DFT (r2SCAN) run on SrIrPtGe2 [P4/nmm] finished: volume = 19.1 Å3/atom
DFT (r2SCAN) run on SrNi2Sn2 [P4/nmm] finished: volume = 20.7 Å3/atom
r2SCAN+rVV10 run on C6H8Ag2N4O6S [P-1] finished: volume = 10.2 Å3/atom [measured: volume 10.87 Å³/atom (273 K, diffraction)]
DFT (r2SCAN) run on Ca2Zn5Si [Cmcm] finished: volume = 19.0 Å3/atom
DFT (r2SCAN) run on Sc6TcTl2 [P-62m] finished: volume = 22.6 Å3/atom
r2SCAN+rVV10 run on NiCrTe4 [P2/m] finished: volume = 24.6 Å3/atom
DFT (r2SCAN) run on Rb2TlTaO4 [I-4] finished: volume = 22.2 Å3/atom
DFT (r2SCAN) run on Nb4GeC2As [P-6m2] finished: volume = 14.4 Å3/atom
r2SCAN+rVV10 run on RbMnAuTe2 [Cmme] finished: volume = 31.8 Å3/atom
DFT (r2SCAN) run on LaPd3Ge2 [C2/m] finished: volume = 18.5 Å3/atom
r2SCAN+rVV10 run on Cs3B3Se10 [P-1] finished: volume = 28.5 Å3/atom [measured: volume 28.71 Å³/atom (diffraction)]
DFT (r2SCAN) run on LaCo2BP [I4mm] finished: volume = 14.5 Å3/atom
DFT (r2SCAN) run on Ni2RuCu [P4/mmm] finished: volume = 11.5 Å3/atom
DFT (r2SCAN) run on MnCoSn4 [I4/m] finished: volume = 20.2 Å3/atom
DFT (r2SCAN) run on Zr2Ni6Zn [C2/m] finished: volume = 13.0 Å3/atom
DFT (r2SCAN) run on Y2MnRh3Ge4 [P-4m2] finished: volume = 17.8 Å3/atom